PET-OMat-S (machine-learned potential) gives V3IrRh in Cmmm a volume of 13.8 A^3/atom.

DFT-r2SCAN predicts that TiNb6In in Amm2 (under 6 GPa) has a volume of 17.6 A^3/atom.

GAM predicts that Sr4Te3 in R-3m has a volume of 43.3 A^3/atom.

GFN1-xTB (tight binding) predicts that Rh7Al in Fm-3m (-0.75% biaxial strain in the (001) plane) has a volume of 13.4 A^3/atom.

PBEsol+D3(BJ) predicts that RbCaH3 in Pm-3m ((001) in-plane biaxial strain of +2.4%) has a volume of 17.8 A^3/atom. When unstrained RbCaH3 (Pm-3m) is measured, the volume is 18.80 Å³/atom (diffraction).

DFT-HSE06 gives CsRb2MnO4 in I-42m (under 1.5 GPa) a volume of 20.9 A^3/atom.

DFT-r2SCAN gives BaNa2SiS3Se in P1 a volume of 24.9 A^3/atom.

DFT-HSE06 predicts that ZrTl6 in Fm-3m has a volume of 28.2 A^3/atom.

r2SCAN+rVV10 predicts that FeBiO4 in I4_1/a (under 6 GPa) has a volume of 11.5 A^3/atom.

DFT-r2SCAN predicts that AuVF6 in R-3 has a volume of 13.7 A^3/atom.

DFT-r2SCAN gives Ti2Te3 in R-3 a volume of 25.3 A^3/atom.

MACE-MPA-0+D3(BJ) (machine-learned potential) gives C4Cl4S3 in P-1 ((001) in-plane biaxial strain of -1.5%) (remark: doubtful: it relaxed to a cell whose proportions differ from the given one's by over 8%) a volume of 22.1 A^3/atom. Measurements on unstrained C4Cl4S3 (P-1) find a volume of 21.18 Å³/atom (180 K, diffraction).

DFT-PBEsol gives Sc5Ag4Al in P4/mmm a volume of 19.3 A^3/atom.

CHGNet 0.3.0+D3(BJ) (machine-learned potential) gives ScB3N4 in P-43m a volume of 7.8 A^3/atom.

rev-vdW-DF2 gives NbSn2S6 in C2/m (+3% uniaxial strain parallel to [001]) a volume of 22.6 A^3/atom.

PET-MAD-S 1.6 (machine-learned potential) predicts that Bi6S2Te7 in C2/m has a volume of 34.5 A^3/atom.